r2SCAN meta-GGA run on YRu4As2P10 (space group P1) finished: mean separation ⟨d⟩ between arsenic and its 4 closest neighbors = 2.410 Å
r2SCAN meta-GGA run on Fe2Pt9Zn (space group P4/mmm), neutral antisite iron on the platinum sublattice (Fe_{Pt}) (site 1 of 4), 48-atom supercell finished: average displacement of first-nearest-neighbor atoms away from the defect site = -0.025 Å, largest atomic shift in the host crystal = 0.072 Å
HISS+SOC run on RbScTe2(11-20) surface (space group P6_3/mmc), 6.4 Å slab finished: theoretical minimum vertical band gap = 1.961 eV
HSE06 hybrid DFT run on Cd7S6Se (space group P1), mercury substituting for cadmium (Hg_{Cd}) (site 4 of 7), 1 in every 14 substituted (remark: doubtful: it includes the strain energy of another functional's geometry) finished: substitutional energy = 1.06 eV
r2SCAN meta-GGA run on SrCd2 (space group Imma) finished: unit-cell edge length a = 5.090 Å, lattice constant b = 8.094 Å, lattice parameter c = 8.448 Å, density = 5.963 g/cm³, average nearest-neighbor distance = 3.110 Å, minimum distance between any two atoms = 2.926 Å [observed: a = 5.046, b = 8.008, c = 8.451 Å (diffraction, on the paper's own axes)]
DFT (PBEsol) run on TaPd11Sn4 (space group Amm2), small pair separation finished: pair association energy (negative favors association) = -0.194 eV
HSE06 hybrid DFT run on Zr2Zn3Al3 (space group Pmmm) finished: mean density of states in a window of roughly ±0.4 eV centred on EF = 0.241 states/eV per atom
vdW-DF3-opt1 run on Mg4Y5Zn (space group P4/mmm), (101) surface, 10.8 Å film finished: work function Φ = 3.28 eV
HSE06 hybrid DFT run on RhPdAs, (100) film, about 8 Å thick (on the ordered crystal's own axes), with Co for the outermost Rh (remark: doubtful) finished: work function Φ = 4.58 eV
r²SCAN+D3(BJ)-ATM run on Ca2GeP2 (space group Cmc2_1), neutral interstitial phosphorus (P_{i}), 30-atom supercell, referenced to the pure elements finished: ΔEf = 1.37 eV
DFT (PBEsol) run on ordered CuIn0.5Al0.5S2(100) surface (space group I-42m), 5.4 Å slab finished: electron affinity = 3.83 eV
BEEF-vdW run on Hf2Zr2FeNiAs2 (space group Pm) finished: mean density of states in a window of roughly ±0.4 eV centred on EF = 0.764 states/eV per atom
r²SCAN+rVV10 run on HfMoSn2Se8 (space group C2/m) finished: magnetization M = 0.16 Bohr magnetons per atom
HISS run on Nb3W9S16Cl2Te6 (space group Cm), dopants far apart (remark: doubtful: it includes the strain energy of another functional's geometry) finished: pair association energy (negative favors association) = -1.162 eV
WC run on Sc3Pt2 (space group P-3m1), (10-10) surface, 15.7 Å film (remark: doubtful: it includes the strain energy of another functional's geometry) finished: surface energy σ = 1.82 J m-2
MACE-MPA-0 (machine-learned potential) run on IrZn2Ge (space group P63/mmc) finished: lowest optical phonon frequency at Γ (imaginary shown as negative) = 57.93 cm⁻¹
mBEEF run on SrAgAl6 (space group P4/mmm) finished: mean density of states in a window of roughly ±0.4 eV centred on EF = 0.261 states/eV per atom
r2SCAN meta-GGA run on BaGe3 (space group I4/mmm), Ca substituting for Ba (12-fold site), 1 in 8 finished: mean density of states in a window of roughly ±0.4 eV centred on EF = 0.375 states/eV per atom
r2SCAN meta-GGA run on Na6CdGe2 (space group C2/m), neutral cadmium vacancy defect (Vac_{Cd}), 36-atom supercell finished: mean density of states in a window of roughly ±0.4 eV centred on EF = 0.334 states/eV per atom
GFN1-xTB (tight binding) run on W3VS6Se2 (space group Imm2), phosphorus substituting for sulfur (P_{S}) (next to 3 W), 1 in every 12 substituted (remark: doubtful: it relaxed to a cell whose proportions differ from the given one's by over 8%) finished: mean density of states in a window of roughly ±0.4 eV centred on EF = 0.601 states/eV per atom
DFT (PBEsol) run on PuRh3 (space group Pm-3m), (111) surface, 9.1 Å film finished: mean density of states in a window of roughly ±0.2 eV centred on EF = 4.198 states/eV per atom
DFT (PBEsol) run on MnFe4PtNi2(010) surface (space group Cm), 5.4 Å slab finished: magnetization M = 2.09 Bohr magnetons per atom
DFT-LDA run on Pt4Pd3(010) surface (space group Immm), 3.9 Å slab finished: mean density of states in a window of roughly ±0.2 eV centred on EF = 1.896 states/eV per atom
r²SCAN+rVV10 run on TiRh2Al (space group I4/mmm) finished: atomic volume = 13.9 Å^3/atom
rev-vdW-DF2 run on Ta2BSe2 (space group R-3m), two-dimensional crystal, 3 ML finished: work function Φ = 5.32 eV
DFT (PBEsol) run on Cd3S2Te(11-20) surface (space group P3m1), 8.5 Å slab finished: surface energy σ = 0.28 J m-2
PET-OMat-S (machine-learned potential) run on V8Ir (space group I4/mmm), (110) surface, 12.6 Å film finished: surface energy σ = 2.84 J m-2
r²SCAN+rVV10 run on La2AgSi(010) surface (space group P2_1/m), 8.8 Å slab finished: mean density of states in a window of roughly ±0.2 eV centred on EF = 0.912 states/eV per atom
r2SCAN meta-GGA run on Cu2SnTe3(010) surface (space group Imm2), 12.9 Å slab finished: average nearest-neighbor distance = 2.574 Å, film thickness t from the outermost nuclear positions = 11.33 Å, minimum distance between any two atoms = 2.517 Å
DFT (PBEsol) run on TiRuO4 (space group P2_1/c) finished: formation enthalpy = -2.09 eV per atom
r²SCAN+D3(BJ) run on MgP2H10O10 (space group P-1), germanium substituting for phosphorus (Ge_{P}), 1 in every 4 substituted finished: unit-cell edge length a = 5.232 Å, lattice constant b = 6.545 Å, lattice parameter c = 7.082 Å, average distance from the dopant site to its 3 nearest neighbors = 1.759 Å, relative change in volume per atom = 4.105 %
r2SCAN meta-GGA run on Zr5VRu4 (space group P4/mmm), (110) surface, 9.1 Å film (remark: doubtful) finished: work function Φ = 4.22 eV